Computed values

TaMoO₄ (space group P2₁/c, #14) by GGA-PBE → net magnetization 0.48 μ_B/atom
β-cristobalite SiO2 (space group I-42d), +1% biaxial strain in the (001) plane by GGA-PBE (remark: without LO-TO splitting) → highest phonon wavenumber at q = 0 (without LO–TO splitting) 1108 1/cm; vs experiment: unstrained SiO2 (rutile (stishovite), P42/mnm): highest zone-centre phonon = 967 cm⁻¹ (Raman scattering)
SbNiO₃ (space group R3̄c, #167) by MACE-MPA-0 (machine-learned potential) (remark: doubtful: it relaxed to a cell whose proportions differ from the given one's by over 8%) → cell volume per atom 12.1 Å3/atom
PbSi₃Ge₄ (space group Pm, #6) by PET-MAD-S 1.6 (machine-learned potential) → G_VRH 35.87 GPa, VRH Young's modulus 90.97 GPa